Calculated properties

At the DFT (PBEsol) level, CoFeMnPt (No. 99) (-2.4% (100) biaxial strain) (remark: doubtful) shows a lattice constant c of 6.412 Å, a density of 12.44 g/cm³, a mean distance to the nearest neighbour of 2.465 Å, a shortest distance from Co to its first shell of neighbours of 2.391 Å, a longest distance from Co to its first shell of neighbours of 2.832 Å and a strain normal to the (100) plane of 2.962 %.

At the DFT (PBE) level, orthorhombic tridymite (SiO2) (C2221) (+1.5% uniaxial strain along [100]) (remark: doubtful) shows a lattice constant c of 8.442 Å. As measured, SiO2 (C2221) has a = 5.034, b = 8.755, c = 8.212 Å (diffraction, on the paper's own axes).

According to DFT (PBEsol), PW (No. 109) (+2% strain applied along the [100] axis) has a lattice constant c of 11.03 Å, a density of 12.39 g/cm³, a mean distance to the nearest neighbour of 2.456 Å, a shortest distance from W to its first shell of neighbours of 2.455 Å, a longest distance from W to its first shell of neighbours of 2.466 Å and a mean transverse strain of -0.671 %. When unstrained PW (MnP-type, Pnma) is measured, the density is 12.3 g/cm³.

According to DFT (PBE), ilmenite-type ZnSiO3 (R-3) (-0.75% uniaxial strain along [1-100]) has a lattice constant c of 14.02 Å, a density of 5.054 g/cm³, a mean distance to the nearest neighbour of 1.828 Å, a shortest distance from Zn to its first shell of neighbours of 1.984 Å, a longest distance from Zn to its first shell of neighbours of 1.997 Å and a mean transverse strain of 0.232 %. As measured, unstrained ZnSiO3 (ilmenite, R-3) has a = 4.746, c = 13.757 Å and a density of 5.253 g/cm³ (X-ray density, powder X-ray diffraction).

According to DFT (PBE), O₆Pb₂TiZr (No. 99) (remark: doubtful) has a lattice constant c of 4.434 Å.

At the DFT (PBEsol) level, Cu₂O₄Zn (No. 88) (-0.5% (110) biaxial strain) shows a lattice constant c of 8.019 Å, a density of 5.992 g/cm³, a mean distance to the nearest neighbour of 1.867 Å, a shortest distance from Cu to its first shell of neighbours of 1.848 Å, a longest distance from Cu to its first shell of neighbours of 1.859 Å and a strain normal to the (110) plane of 0.762 %.

According to DFT (PBEsol), F₃In (No. 167) has a lattice constant c of 14.44 Å, a density of 4.685 g/cm³ and a mean distance to the nearest neighbour of 2.073 Å. In experiments on F3In (R-3c), a = 5.41, c = 14.377 Å (diffraction) and the density is 4.39 g/cm³ (hexagonal, 298 K).

At the DFT (PBEsol) level, MoN₂W (No. 156) (-1.5% (10-10) biaxial strain) shows a lattice constant c of 11.23 Å, a density of 13.11 g/cm³, a mean distance to the nearest neighbour of 2.129 Å, a shortest distance from W to its first shell of neighbours of 2.108 Å, a longest distance from W to its first shell of neighbours of 2.212 Å and a strain normal to the (10-10) plane of 1.160 %.

At the rev-vdW-DF2 level, h-BN (-0.8% strain applied along the [11-20] axis) shows a lattice constant c of 6.545 Å, a density of 2.323 g/cm³, a mean distance to the nearest neighbour of 1.443 Å, a shortest distance from B to its first shell of neighbours of 1.443 Å, a longest distance from B to its first shell of neighbours of 1.449 Å and a mean transverse strain of 0.068 %. Measurements on unstrained BN (hexagonal (h-BN), P63/mmc) find a = 2.504, c = 6.666 Å. Measurements on unstrained BN (hexagonal, P63/mmc) find a density of 2.29 g/cm³.

According to DFT (PBEsol), Rb4GaVF12 (P-3m1) (remark: doubtful) has a lattice constant c of 10.19 Å.

According to DFT (PBE), C₄Mo₂TaV (No. 160) (-4.5% (10-10) biaxial strain) has a lattice constant c of 28.59 Å, a density of 10.01 g/cm³, a mean distance to the nearest neighbour of 2.102 Å, a shortest distance from C to its first shell of neighbours of 2.039 Å, a longest distance from C to its first shell of neighbours of 2.232 Å and a strain normal to the (10-10) plane of 4.067 %.

At the DFT (PBE) level, CaO₇Sr₂Ti₂ (No. 107) (+2.25% (100) biaxial strain) shows a lattice constant c of 20.61 Å, a density of 4.393 g/cm³, a mean distance to the nearest neighbour of 2.120 Å, a shortest distance from Ca to its first shell of neighbours of 2.464 Å, a longest distance from Ca to its first shell of neighbours of 2.796 Å and a strain normal to the (100) plane of -1.250 %.

At the DFT (PBE) level, Sr2CdAlBi4 (I-4m2) (remark: doubtful) shows a lattice constant c of 21.90 Å.

According to DFT (PBEsol), CdInAlO4 (R3m) (+0.8% biaxial strain in the (11-20) plane) has a lattice constant c of 27.21 Å, a density of 6.105 g/cm³, a mean distance to the nearest neighbour of 2.003 Å, a shortest distance from O to its first shell of neighbours of 1.854 Å, a longest distance from O to its first shell of neighbours of 2.228 Å and a strain normal to the (11-20) plane of -0.881 %.

According to rev-vdW-DF2, AsB₂N (No. 187) (remark: doubtful) has a lattice constant c of 6.715 Å.

According to DFT (PBEsol), MgNbO₆Ta (No. 113) (-3% (100) biaxial strain) has a lattice constant c of 8.890 Å, a density of 6.571 g/cm³, a mean distance to the nearest neighbour of 1.969 Å, a shortest distance from Mg to its first shell of neighbours of 2.057 Å, a longest distance from Mg to its first shell of neighbours of 2.079 Å and a strain normal to the (100) plane of 3.393 %.

According to DFT (PBE), ZrMoN2 (R-3m) (+3% uniaxial strain along [1-100]) has a lattice constant c of 14.88 Å, a density of 7.993 g/cm³, a mean distance to the nearest neighbour of 2.227 Å, a shortest distance from Zr to its first shell of neighbours of 2.237 Å, a longest distance from Zr to its first shell of neighbours of 2.265 Å and a mean transverse strain of -1.122 %.

At the DFT (r2SCAN) level, D023 Al₃Hf (+2.25% (100) biaxial strain) shows a lattice constant c of 17.44 Å, a density of 6.196 g/cm³, a mean distance to the nearest neighbour of 2.825 Å, a shortest distance from Al to its first shell of neighbours of 2.825 Å, a longest distance from Al to its first shell of neighbours of 3.046 Å and a strain normal to the (100) plane of -1.180 %. In the lab, unstrained Al3Hf (I4/mmm) shows a = 3.99, c = 17.15 Å (X-ray diffraction) and a density of 6.31 g/cm³ (X-ray).

At the DFT (PBE) level, GaInN₂ (No. 156) (+1.5% (10-10) biaxial strain) shows a lattice constant c of 5.645 Å, a density of 6.226 g/cm³, a mean distance to the nearest neighbour of 2.028 Å, a shortest distance from Ga to its first shell of neighbours of 1.963 Å, a longest distance from Ga to its first shell of neighbours of 2.069 Å and a strain normal to the (10-10) plane of -1.078 %.

According to DFT (PBEsol), NbVO5 (Cm) (+2.4% biaxial strain in the (010) plane) (remark: doubtful) has a lattice constant c of 4.106 Å.

According to DFT (PBE), stannite Cu₂MnS₄Sn (No. 121) (-0.75% strain applied along the [100] axis) has a lattice constant c of 10.92 Å, a density of 4.304 g/cm³, a mean distance to the nearest neighbour of 2.349 Å, a shortest distance from Sn to its first shell of neighbours of 2.479 Å and a longest distance from Sn to its first shell of neighbours of 2.479 Å. As measured, unstrained Cu2MnS4Sn (tetragonal, I-42m) has a density of 4.38 g/cm³. As measured, unstrained Cu2MnS4Sn (I-42m) has a = 5.514, c = 10.789 Å (single crystal, 15.2 K, single-crystal neutron diffraction).

According to DFT (PBEsol), CuO₂Ti (No. 166) (+3% (0001) biaxial strain) has a lattice constant c of 17.57 Å, a density of 5.215 g/cm³, a mean distance to the nearest neighbour of 1.897 Å, a shortest distance from O to its first shell of neighbours of 1.849 Å, a longest distance from O to its first shell of neighbours of 2.041 Å and a strain normal to the (0001) plane of -1.772 %.

At the PBE+D3(BJ) level, S (No. 55) (+1% strain applied along the [001] axis) shows a lattice constant c of 2.551 Å, a density of 2.561 g/cm³ and a mean transverse strain of -0.113 %. When unstrained S (Fddd) is measured, the density is 2.1 g/cm³ (293 K).

At the DFT (PBE) level, MgO₃Zn₂ (No. 186) (+2% (10-10) biaxial strain) shows a lattice constant c of 16.05 Å, a density of 4.471 g/cm³, a mean distance to the nearest neighbour of 2.008 Å, a shortest distance from Mg to its first shell of neighbours of 1.991 Å, a longest distance from Mg to its first shell of neighbours of 2.019 Å and a strain normal to the (10-10) plane of -1.972 %.